RS-DDH gives BaO4Sr in C2 (lattice fixed to that of SrCaO4) a calculated E_g (direct) of 5.641 eV.
HSEsol gives Br6K2Sn in I4/m (lattice fixed to that of K2GeBr6) a calculated E_g (direct) of 2.671 eV and a median energy of optical excitations of 8.966 eV.
DFT (LDA) predicts that O4SiTi in I4_1/a (under uniaxial strain of +4.5% in the [110] direction, other dimensions fixed) has a calculated E_g (direct) of 2.251 eV.
DFT-HSE06 gives Pd2S2SeTe in P1 (biaxially strained by +1% in the (001) plane) a calculated E_g (direct) of 1.291 eV.
DFT-r2SCAN predicts that La2C2As4ClF in Pm has a calculated E_g (direct) of 1.103 eV.
DFT-PBEsol predicts that β-Li3PO4 in Pmn21 (-2% uniaxial strain along [100]) has a calculated E_g (direct) of 6.051 eV. Experimentally, unstrained Li3PO4 (Pnma) has an optical gap of 8.37 eV (single crystal, 78 K, optical absorption edge at K = 100 cm-1).
revM11 predicts that Ag3TaSeTe3 in R3m has a calculated E_g (direct) of 4.691 eV.
r2SCAN+SOC gives γ-InSe in R3m a calculated E_g (direct) of 0.809 eV. When it is measured, the smallest direct gap is 1.35 eV (rhombohedral).
SCAN predicts that K2Sb2TeSe3 in P1 has a calculated E_g (direct) of 1.397 eV.
DFT-PBEsol gives Al2BaF10Sr in Imm2 (remark: doubtful: it relaxed to a cell whose proportions differ from the given one's by over 8%) a calculated E_g (direct) of 5.512 eV.
HSE06@PBE gives a nanosheet of SSb4SeTe4 (uniaxially strained by +1% along a shortest lattice vector) a calculated E_g (direct) of 1.220 eV.
HSE06+D3 gives hexagonal HgO a calculated E_g (direct) of 2.812 eV.
DFT-HSE06 predicts that YbAsO4 in I41/amd (+3% uniaxial strain along [001], other dimensions held) (remark: 4f levels left out) has a calculated E_g (direct) of 5.706 eV, an E_strain of 11.07 meV/atom and a uniaxial normal stress (compression negative) of 9.385 GPa.
vdW-DF-cx gives CsKI2O6 in Pm a calculated E_g (direct) of 2.926 eV.
r2SCAN+D3(BJ) predicts that GaIn2Se2Te in Cm (uniaxially strained by -2% along [100]) has a calculated E_g (direct) of 0.884 eV.
HSE06+D3 gives C12H4N2S2 in P-1 a calculated E_g (direct) of 1.322 eV.
evGW0@PBEsol predicts that a sheet of Ge2Bi2Se5 has a calculated E_g (direct) of 1.041 eV.
DFT-HSE06 predicts that Bi2Ca4O in I4/mmm (strained +3.6% in shear between [001] and [100]) has a calculated E_g (direct) of 1.806 eV, a hole effective mass (harmonic mean over directions) of 0.224 mₑ, an E_strain of 2.937 meV/atom and a τ of 0.975 GPa.
HSE06+D3 predicts that C20H24N4O10 in P-1 has a calculated E_g (direct) of 3.047 eV.
DFT (LDA) predicts that AgF2H in R-3m (biaxially strained by +2% in the (0001) plane, cell otherwise fixed) has a calculated E_g (direct) of 1.291 eV.
DFT-PBEsol predicts that Bi2Ge2O7 in Fd-3m (uniaxially strained by +2.4% along [001]) has a calculated E_g (direct) of 2.741 eV.
DFT-HSE06 gives Au2CdS4Si in Pmn2_1 a calculated E_g (direct) of 2.706 eV.
DFT-r2SCAN gives SnGeS2Se2 in Cm (+1% biaxial strain in the (100) plane) a calculated E_g (direct) of 0.890 eV.
DFT (LDA) gives AgC4N3 in Ima2 a calculated E_g (direct) of 3.284 eV.